DFT results

Ce$_2$AgAuSn$_2$ [P3m1, No. 156] was studied in MACE-MPA-0 (machine-learned potential), where its formation energy equals -0.61 eV/atom.

Within LDA, MoTiCSi [R3m] (at 1.5 GPa) is found to have a density of electronic states g(E) within roughly 0.2 eV on either side of the Fermi level of 0.774 states/eV per atom and a mean Fermi velocity ⟨v$_F$⟩ of 3.407 10⁵ m/s.

Within MS1, Cd$_3$MnS$_3$Se [Amm2, No. 38] (+2% (001) biaxial strain) is found to have a max. atomic spin moment m$_s$ of 4.428 Bohr magnetons.

In$_5$NSb$_4$ [R3m, No. 160] was studied in PET-OMat-S (machine-learned potential) (remark: without LO-TO splitting), where its highest Γ-point phonon frequency equals 462 1/cm.

Within HSE06, InGa$_2$BSb$_4$ [P$\bar{4}$m2, No. 115] is found to have a theoretical band-gap energy of 0.26 eV.

Cu$_2$Co$_2$In$_3$Sn [Pmm2, No. 25] was studied in PBEsol, where its formation energy equals 0.08 eV/atom.

Rb$_4$IrS$_4$ [C2/m, No. 12] (with the lattice vectors of Cs$_4$IrS$_4$) was studied in TASK, where its max. atomic spin moment m$_s$ equals 1.614 Bohr magnetons.

Mg12Zn2In3Ga [P-6] (+3% biaxial strain in the (10-10) plane, other dimensions held) was studied in r2SCAN, where its density of electronic states g(E) within roughly 0.4 eV on either side of the Fermi level equals 0.376 states/eV per atom, its strain energy per atom equals 12.20 meV atom⁻¹ and its average in-plane stress (tensile positive) equals 2.783 GPa.

W$_3$MoO$_{12}$ [Pmmm, No. 47] (+0.8% (010) biaxial strain) was studied in vdW-DF, where its strain energy per atom equals 2.240 meV atom⁻¹ and its average in-plane stress (tensile positive) equals 3.131 GPa.

CaSnCd$_2$O$_4$ [P1, No. 1] was studied in LDA, where its theoretical band-gap energy equals 1.59 eV.

Ca$_2$VO$_4$ [I$\bar{4}$2d, No. 122] (FM spin arrangement) was studied in PBEsol, where its average volume per atom equals 14.7 Å^3/atom.

Within PET-OMat-S (machine-learned potential), WTi$_2$Mo$_2$C$_5$ [R3m, No. 160] ((0001) biaxial strain, ε$_∥$ = -3.6%, ε$_⊥$ = 0) is found to have a strain energy per atom of 59.07 meV atom⁻¹ and an average in-plane stress (tensile positive) of -27.75 GPa.

As measured, SiO2 (P42/mnm) has an optical gap of 8.75 eV (single crystal, 290 K, optical absorption threshold). Within LDA, silica [Ama2, No. 40] is found to have a theoretical E$_g$ (direct) of 5.546 eV.

Sn$_2$S$_3$Se [P$\bar{1}$, No. 2] was studied in HSE06+D3, where its average volume per atom equals 24.6 Å^3/atom.

Within PET-OMat-S (machine-learned potential), Mn5Si2 [C2/m] is found to have a formation energy of -0.32 eV/atom.

L10 PdAu was studied in vdW-DF-C09 (remark: doubtful), where its density of electronic states g(E) within roughly 0.4 eV on either side of the Fermi level equals 0.928 states/eV per atom.

Ag$_5$Pd$_5$Sn$_2$ [Pmmm, No. 47] (Pmmm ordering, 67% unlike pairs) was studied in vdW-DF3-opt2 (remark: doubtful: it includes the strain energy of another functional's geometry), where its formation energy equals -0.21 eV/atom.

Within r2SCAN, Cu$_3$AgZn$_2$Si$_2$Te$_8$ [C2, No. 5] (+1% (010) biaxial strain) is found to have a theoretical E$_g$ (direct) of 0.448 eV.

Within LDA, CoNiAgCu [Pmm2, No. 25] (+1% uniaxial strain parallel to [001]) is found to have a density of electronic states g(E) within roughly 0.2 eV on either side of the Fermi level of 1.140 states/eV per atom, a mean Fermi velocity ⟨v$_F$⟩ of 2.377 10⁵ m/s, a spin polarization around the Fermi energy of -64.42 %, a max. atomic spin moment m$_s$ of 1.549 Bohr magnetons, a magneto-crystalline anisotropy energy per atom (positive values indicate an easy axis) of 0.068 meV atom⁻¹ and a uniaxial magnetocrystalline anisotropy constant K$_u$ (positive for easy axis) of 0.913 MJ/m³.

Sr$_2$CaNSb [Imma, No. 74] was studied in BLYP+D3, where its average volume per atom equals 26.4 Å^3/atom.

TaPb$_2$ [P6$_2$22, No. 180] was studied in BLYP, where its density of electronic states g(E) within roughly 0.2 eV on either side of the Fermi level equals 0.511 states/eV per atom.

Within HSE06+D3, CH$_3$F$_2$NOS [P$\bar{1}$, No. 2] (under an applied pressure of 0.5 GPa) is found to have a theoretical band-gap energy of 7.01 eV.

Within HSE06, KBiSSe [R3m, No. 160] (R3m ordering, 50% unlike pairs) is found to have a D$_{calc}$ of 5.162 g/cm3, an average nearest-neighbor distance of 2.952 Å, a unit-cell edge length a of 8.398 Å and a unit-cell edge length c of 22.70 Å.

MgCuAgZn$_6$ [Cm, No. 8] (+1.5% (010) biaxial strain) was studied in r2SCAN, where its largest Mg–ligand distance in the first coordination shell equals 2.894 Å and its ε$_⊥$ (normal to the (010) plane) equals -1.903 %.